Calculated properties

crystal, space group, system, experiment, theory, V/N [Å^3/atom]
ordered Cd0.5Hg0.5Se, "P3m1, trigonal", -0.75% uniaxial strain along [1-100], -, PET-OMat-S (machine-learned potential), 30.3
cadmium dichloride (CdCl2), "R-3m, rhombohedral", -1% uniaxial strain along [11-20], unstrained CdCl2 (R-3m): volume 24.94 Å³/atom (diffraction), PET-OMat-S+D3(BJ) (machine-learned potential), 25.1
Al1 Ga5 N5 P1, "Cm, monoclinic", -0.5% uniaxial strain along [010], -, r2SCAN+rVV10, 12.4
Hf3 N8 Si3, "Imm2, orthorhombic", at 8 GPa, -, PET-OMAD-S+D3(BJ) (machine-learned potential), 10.5
Al1 In1 O3, "R3c, rhombohedral", -, -, SevenNet-0 (machine-learned potential), 10.6
ordered Ta0.5Nb0.5Ir, "P4/mmm, tetragonal", -, -, MACE-MPA-0 (machine-learned potential), 16.2
Mg1 Mn1 Te2, "P-4m2, tetragonal", -, -, LDA, 30.7
β-silver bismuth diselenide, -, +2.4% uniaxial strain along [11-20], unstrained AgBiSe2 (R-3m): volume 24.77 Å³/atom (diffraction), MACE-MPA-0 (machine-learned potential), 25.5
Cd1 Mg1 Te4 Zn2, "Cm, monoclinic", +1.5% biaxial strain in the (001) plane, -, r2SCAN, 31.9
ordered InSe0.75S0.25, "Pm-3m, cubic", +1.5% uniaxial strain along [111], -, LDA, 23.4
titanium(IV) oxybromide (TiOBr2), "P4/mmm, tetragonal", -, -, PET-OMat-S (machine-learned potential), 25.1
La1 Ru3 Si2, "P6/mmm, hexagonal", -, La1 Ru3 Si2 (P63/m): volume 16.55 Å³/atom (diffraction), PBEsol, 16.3